DFT results

Q: What does r2SCAN+rVV10 give for PtSnSeS2 in C2/m (ε_biax = -2.25% in the (010) plane)?
A: The calculated bandgap energy is 1.30 eV.

Task: estimate the GGA-PBEsol result for YPd2Al in P63/mmc.
Answer: calculated bandgap energy 0.00 eV

Q: What does DSH give for CsKS in R-3m?
A: The calculated bandgap energy is 4.41 eV.

Task: estimate the HSE result for Ge3C in P-3m1 (constrained to the Si3C lattice).
Answer: calculated bandgap energy 0.00 eV

Q: What does r²SCAN give for Cr2RhAu5 in I4/mmm?
A: The calculated bandgap energy is 0.00 eV.

Task: estimate the DD-r2SCANH result for Ti2Ge3C5 in P3m1 (constrained to the Ti2Si3C5 lattice).
Answer: calculated bandgap energy 1.60 eV

Q: What does HSE give for Ba3Bi2O5Se in P4/mmm (constrained to the Ba3In2O5Se lattice)?
A: The calculated bandgap energy is 0.69 eV.

Task: estimate the DD-r2SCANH result for LaScCN2O2 in P3m1 (constrained to the LaYCN2O2 lattice).
Answer: calculated bandgap energy 5.20 eV

Q: What does GGA-PBEsol give for Ti3B2 in P4/mbm?
A: The calculated bandgap energy is 0.00 eV.

Q: What does HSE give for Pb4SSeTe2 in P3m1?
A: The calculated bandgap energy is 1.39 eV.

Task: estimate the DD-PBE0 result for Sc3InS6 in R3.
Answer: calculated bandgap energy 2.30 eV

Task: estimate the LDA result for Nb2Si in P-62m.
Answer: calculated bandgap energy 0.00 eV

Task: estimate the TPSSh result for CuPt-ordered Ga2PAs in R3m (ε_biax = +0.5% in the (0001) plane).
Answer: calculated bandgap energy 1.70 eV
Measurements on unstrained Ga2PAs (alloy, F-43m) find a band gap of 2.0 eV (300 K).

Q: What does HSE give for Nb5In in P-62m?
A: The calculated bandgap energy is 0.00 eV.

Task: estimate the HSE result for Ba3SrN4Br2 in P1.
Answer: calculated bandgap energy 0.00 eV

Q: What does LDA give for Ti3S4Se2 in P3m1 (constrained to the Ge3S4Se2 lattice)?
A: The calculated bandgap energy is 0.00 eV.

Q: What does HSE give for AlVO4 in Fd-3m?
A: The calculated bandgap energy is 4.50 eV.

Q: What does TASK give for CsLiTeCl6 in P312 (at 8 gigapascals)?
A: The calculated bandgap energy is 2.88 eV.

Task: estimate the rVV10 result for Eu4AgAs in Cmmm.
Answer: calculated bandgap energy 0.00 eV

Task: estimate the HSE result for Ru2CuAl in I4/mmm (on the lattice of Pt2CuAl).
Answer: calculated bandgap energy 0.00 eV

Task: estimate the r2SCAN+SOC result for HfSn3Zr4N2 in Fmmm (constrained to the HfTi3Zr4N2 lattice).
Answer: calculated bandgap energy 0.00 eV

Q: What does HSE give for CuNb2O6 in P-1 (remark: not the ground state)?
A: The calculated bandgap energy is 3.39 eV.
When CuNb2O6 (phase not stated) is measured, the band gap is 1.9 eV.

Q: What does HSE give for L10 InMg?
A: The calculated bandgap energy is 0.00 eV.

Q: What does LDA give for In3GaAlN5 in R3m (+3% biaxial strain in the (10-10) plane, other dimensions held) (remark: doubtful: the gap is so narrow that the bands may be crossed or inverted)?
A: The calculated bandgap energy is 0.06 eV.

Task: estimate the TASK result for KCuH2 in C2/m (uniaxial [001] strain of +1%).
Answer: calculated bandgap energy 2.40 eV

Task: estimate the HSE result for AlNiP in P4/nmm.
Answer: calculated bandgap energy 0.00 eV

Q: What does TASK give for MgZnCd2Te4 in Cm?
A: The calculated bandgap energy is 2.39 eV.

Q: What does evGW@r2SCAN give for KBiSTe in R3m?
A: The calculated bandgap energy is 2.36 eV.

Q: What does evGW0@r2SCAN give for InAl3P4 in P-4m2 (at 0.5 gigapascals)?
A: The calculated bandgap energy is 2.35 eV.

Task: estimate the GW (G₀W₀@HSE06) result for Ba2AlAsO6 in Fm-3m.
Answer: calculated bandgap energy 3.26 eV

Task: estimate the WC result for SrSiO3 in Pm-3m (-2.4% uniaxial strain along [110], other dimensions held).
Answer: calculated bandgap energy 3.16 eV

Q: What does HSE give for In3Ga3Sb2P4 in Cm?
A: The calculated bandgap energy is 0.73 eV.